Computed values

MACE-MPA-0+D3(BJ) (machine-learned potential) gives HfO2 in P42/nmc a mean atomic volume of 11.0 Å^3/atom. In the lab, HfO2 (P21/c) shows a volume of 11.53 Å³/atom (diffraction).
GFN1-xTB (tight binding) gives Ga2InBN4 in Cm, no. 8 (at 10 GPa) a mean atomic volume of 10.9 Å^3/atom.
PBE predicts that ordered Mg0.75Hg0.25O in P2/m, no. 10 has a mean atomic volume of 11.2 Å^3/atom.
PBE predicts that Ni5Te8 in P-3m1, no. 164 (+1.6% biaxial strain in the (11-20) plane) has a mean atomic volume of 22.3 Å^3/atom.
PBE+D3(BJ) predicts that WS2 (tungsten disulfide) in P6_3/mmc, no. 194 has a mean atomic volume of 17.4 Å^3/atom. Experimentally, it has a volume of 17.68 Å³/atom (diffraction).
SevenNet-l3i5 (machine-learned potential) gives Hf3ZrO8 in Amm2 a mean atomic volume of 11.4 Å^3/atom.
SevenNet-0 (machine-learned potential) gives ordered Ga0.5Al0.5N in P3m1, no. 156 (-3% biaxial strain in the (0001) plane) a mean atomic volume of 10.7 Å^3/atom.
PBE gives AlInCu in Amm2, no. 38 a mean atomic volume of 17.7 Å^3/atom.
PBE predicts that NbTaGe in P3m1, no. 156 has a mean atomic volume of 18.4 Å^3/atom.
PBE predicts that rock-salt zirconium nitride in Fm-3m, no. 225 has a mean atomic volume of 12.2 Å^3/atom. When it is measured, the volume is 11.99 Å³/atom (diffraction).
r2SCAN predicts that K2NiF4-type strontium orthotitanate has a mean atomic volume of 13.7 Å^3/atom. In experiments on Sr2TiO4 (I4/mmm), the volume is 13.58 Å³/atom (diffraction).
PBE+U gives Eu4In2C in I41/amd a mean atomic volume of 30.2 Å^3/atom.